DFT results

Crystal	Symmetry	System	Theory	Remark	Result	expt.
orthorhombic Nb₃VNi₈	Immm	-	DFT-r2SCAN	-	electronic density of states near the Fermi level (within about 0.4 eV) 0.581 states/eV per atom; highest Γ-point phonon frequency of the simulation cell 271.1 cm-1	-
trigonal MgBe₂N₂	P3̄m1	-	DFT-PBEsol	-	mean atomic volume 7.6 A^3/atom	volume 7.70 Å³/atom (diffraction)
cubic NiAlGe	F4̄3m	at a pressure of 4 GPa	PET-OMAD-S (machine-learned potential)	-	lowest ω_opt(Γ) (< 0 if imaginary) 225.6 cm-1	-
rhombohedral Sr₂PtZn₃	R3̄m	-	DFT-r2SCAN	-	formation energy from the elements -0.40 eV atom⁻¹	-
tetragonal Li₂TlAlSe₄	I4̄	-3% biaxial strain in (001), no Poisson relaxation	DFT-r2SCAN	-	average nearest-neighbor distance 2.433 Å; smallest first-neighbour distance of lithium 2.462 Å; distance from Li to its farthest first-shell neighbor 2.491 Å	-
tetragonal ordered ZrSiTe₀.₅Se₀.₅	P4mm	-	DFT-HSE06	-	mean atomic volume 20.4 A^3/atom	-
orthorhombic Pd₄Al₃	Immm	-	PET-OMat-S (machine-learned potential)	-	mean atomic volume 15.0 A^3/atom	-
tetragonal CsMg₄PAs₂	P4/mmm	-	DFT (LDA)	-	lowest ω_opt(Γ) (< 0 if imaginary) 46.54 cm-1	-
rhombohedral Sr₂OS	R3̄m	-	MACE-MPA-0 (machine-learned potential)	-	formation energy from the elements -2.41 eV atom⁻¹	-
rhombohedral ZnSb₂S	R3m	-	PBEsol+D3	-	elastic stiffness coefficient c33 62.07 GPa; elastic stiffness coefficient c44 11.16 GPa; Poisson's ratio (Voigt–Reuss–Hill average) 0.325	-
cubic MnFe₃	Pm3̄m	-	MACE-MPA-0 (machine-learned potential)	-	lowest ω_opt(Γ) (< 0 if imaginary) 131.2 cm-1	-
orthorhombic SrCO₃	Imm2	keeping the BaCO₃ lattice	DSH	-	computed minimum direct energy gap 8.528 eV	-
alpha-Ga₂O₃	R3̄c	uniaxially strained by +1.5% along [11̄00]	DFT-r2SCAN	-	mean ε_trans -0.453 %	-
CdSiS3	R-3	-	rVV10	-	B0 73 GPa	-
rhombohedral CdGaBiSe	R3m	-	PET-OMat-S (machine-learned potential)	without LO-TO splitting	top zone-centre optical mode 204 cm-1	-
trigonal ordered In₀.₅Ga₀.₅Se	P3m1	-	HSE06+D3	without LO-TO splitting	top zone-centre optical mode 272 cm-1	-
orthorhombic Cu₂ZnSiS₄	Pmn2₁	(001) in-plane biaxial strain of +1.5%	DFT-r2SCAN	-	unit-cell parameter a 7.422 Å; b-axis length 6.506 Å; c lattice constant 6.065 Å; ρ_calc 3.955 g/cm3; average nearest-neighbor distance 2.210 Å; smallest first-neighbour distance of copper 2.285 Å	Cu2ZnSiS4 (Pmn21): a = 7.437, b = 6.4, c = 6.139 Å (296 K, diffraction, on the paper's own axes); unstrained Cu2ZnSiS4 (orthorhombic, Pmn21): density 3.94 g/cm³
SrCaPt2Al	Imm2	-	DFT-PBEsol	without LO-TO splitting	top zone-centre optical mode 334 cm-1	-
W2GaC	R3m	+1.2% biaxial strain in the (0001) plane	DFT-r2SCAN	-	electronic density of states near the Fermi level (within about 0.2 eV) 0.562 states/eV per atom; ⟨vF⟩ 5.063 10⁵ m/s; E_strain 1.946 meV atom⁻¹; mean biaxial stress (tension positive) 2.227 GPa	-
orthorhombic K₃H₂F	Immm	at a pressure of 1.5 GPa	DFT-HSE06	without LO-TO splitting	top zone-centre optical mode 750 cm-1	-
tetragonal Cu₂ZnHfSe₄	I4̄	-	mBEEF	-	effective mass of electrons 0.56 m_e	-
rhombohedral NiPt	R3̄m	-	PBEsol+DMFT	-	computed energy gap 0.00 eV	Pt0.5Ni0.5 (alloy, disordered fcc, Fm-3m): band gap 0 eV (a metal, no gap)
Be2Si2BiSb3	C2	-	PET-OMAD-S (machine-learned potential)	-	B0 55 GPa	-
rhombohedral In₃BAsSb₃	R3m	-	DFT-HSE06	-	computed energy gap 0.00 eV	-
trigonal Ba₂TiMnSe₆	P3̄m1	(0001) in-plane biaxial strain of +1.5%	DFT (LDA)	not the ground state	computed energy gap 0.00 eV	-
hexagonal ordered Ba₀.₇₅Sr₀.₂₅GaSi	P6̄m2	-	DFT-HSE06	-	mean atomic volume 26.1 A^3/atom	-
rhombohedral Ca₂CuPt₃	R3̄m	-	DFT-PBEsol	-	formation energy from the elements -0.80 eV atom⁻¹	-
rock-salt BaO	Fm3̄m	(001) in-plane biaxial strain of +1.2%	rigid-ion Morse (force field)	-	E_strain 2.681 meV atom⁻¹; mean biaxial stress (tension positive) 1.663 GPa	-
tetragonal KCo₂P₂	I4/mmm	-	r2SCAN+rVV10	-	formation energy from the elements -0.59 eV atom⁻¹	-
Ti2TaIn	P4/mmm	-	DFT-r2SCAN	-	mean atomic volume 18.3 A^3/atom	-
MgCdZnO3	R3m	-	HSEsol	-	Debye temperature ΘD from the average sound velocity 354.9 K	-
tetragonal SnS₂	I4/mcm	-	RPA@r2SCAN	-	formation energy from the elements -0.31 eV atom⁻¹	SnS2 (berndtite, P-3m1): formation enthalpy -40 kcal/mol